At the r2SCAN meta-GGA level, Au₂InZr₃ (#123) ([001] axis strained uniaxially by +2%) shows a volume of 20.4 Å³/atom.

At the HISS level, Co₃MnPt₂ (#12) shows a volume of 14.1 Å³/atom.

At the r2SCAN meta-GGA level, N₂PdV (#122) shows a volume of 11.9 Å³/atom.

According to HSE06 hybrid DFT, Pd2Si5GeP4 (P1) (-1.5% uniaxial strain along [010]) has a volume of 17.1 Å³/atom.

According to BLYP, Fe₅Si (#189) ((0001) plane strained biaxially by +1%) (remark: doubtful) has a volume of 12.2 Å³/atom.

According to r2SCAN meta-GGA, AlNi₂Y₂ (#71) has a volume of 18.7 Å³/atom.

At the r2SCAN+D3(BJ) level, C₂I₄O₂Pt₂ (#15) (at 4 gigapascals) shows a volume of 23.5 Å³/atom.

At the WC level, MgZn₂ (#15) ((001) plane strained biaxially by +1%) shows a volume of 15.9 Å³/atom. In experiments on unstrained MgZn2 (P63/mmc), the volume is 16.23 Å³/atom (diffraction).

According to rVV10, C₅H₅Cl₃GaN (#14) has a volume of 14.5 Å³/atom. Measurements on it find a volume of 14.96 Å³/atom (123 K, diffraction).

According to r2SCAN meta-GGA, LaNiO₃ (#74) ((001) plane strained biaxially by -1.5%) has a volume of 10.9 Å³/atom. Measurements on unstrained LaNiO3 (R-3c) find a volume of 11.25 Å³/atom (diffraction).

At the MACE-MPA-0 (machine-learned potential) level, CoNi₆Zr (#123) shows a volume of 12.2 Å³/atom.

According to DFT-LDA, Al₃Fe₄Mn (#123) ([001] axis strained uniaxially by +1%) (remark: doubtful) has a volume of 10.9 Å³/atom.

At the HSE06 hybrid DFT level, Cd₅Mg₃S₇Te (#8) shows a volume of 25.5 Å³/atom.

At the r2SCAN meta-GGA level, C₂CaO₆Sn (#148) shows a volume of 13.2 Å³/atom.

According to r2SCAN+D3(BJ), C₂H₉N₄O₄P (#9) (remark: doubtful: the cell isn't fully relaxed) has a volume of 8.8 Å³/atom. Experimentally, C2H9N4O4P (Cc) has a volume of 9.31 Å³/atom (293 K, diffraction).

At the PET-MAD-S 1.6 (machine-learned potential) level, ordered Al₀.₆₂₅Ga₀.₃₇₅N (#21) shows a volume of 8.7 Å³/atom.

According to DFT (PBEsol), Co₂Cu₃ (#166) has a volume of 10.9 Å³/atom.

According to r2SCAN+rVV10+SOC, C₂HCl₅ (#62) (at 1.5 gigapascals) has a volume of 18.8 Å³/atom.

According to SevenNet-l3i5+D3(BJ) (machine-learned potential), Ag₈Ge₃S₁₂Si (#1) has a volume of 21.1 Å³/atom.

At the r2SCAN meta-GGA level, PuSbTe (#129) shows a volume of 29.0 Å³/atom.

At the r2SCAN meta-GGA level, Y2S3 (P-3m1) shows a volume of 23.5 Å³/atom. Experiment gives Y2S3 (P21/m) a volume of 23.57 Å³/atom (293 K, diffraction).

According to HSE06 hybrid DFT, Ge₃O₈Sr₂ (#12) has a volume of 12.6 Å³/atom.

According to HSE06+D3(BJ), Cl₈OPSb (#62) (at 0.5 gigapascals) has a volume of 24.9 Å³/atom. In experiments on Cl8OPSb (Pnma) at ambient pressure, the volume is 26.86 Å³/atom (diffraction).

According to PET-MAD-S 1.6 (machine-learned potential), CuMgS₂ (#156) has a volume of 20.0 Å³/atom.

According to rigid-ion Morse (force field), Li₂O (#62) ([001] axis strained uniaxially by +1.5%) has a volume of 7.8 Å³/atom. In experiments on unstrained Li2O (Fm-3m), the volume is 8.18 Å³/atom (diffraction).

At the DFT (PBEsol) level, GeNi₂ (#62) shows a volume of 11.5 Å³/atom.

According to r2SCAN meta-GGA, CoGeSi (#62) has a volume of 13.4 Å³/atom.

At the r2SCAN meta-GGA level, Sn8Ge3C5 (Pm) shows a volume of 19.2 Å³/atom.

According to r2SCAN meta-GGA, HfTiZr4Si4 (P4/m) (+2% biaxial strain in the (001) plane) has a volume of 18.5 Å³/atom.

At the PET-MAD-S 1.6 (machine-learned potential) level, In5As3S3 (Pmm2) shows a volume of 28.5 Å³/atom.

At the DFT (PBEsol) level, Pb₃S₃Se₂Zn₂ (#166) shows a volume of 22.5 Å³/atom.

According to PET-OMat-S (machine-learned potential), Al₂Ti (#63) has a volume of 16.2 Å³/atom. In the lab, Al2Ti (Cmmm) shows a volume of 16.09 Å³/atom (diffraction).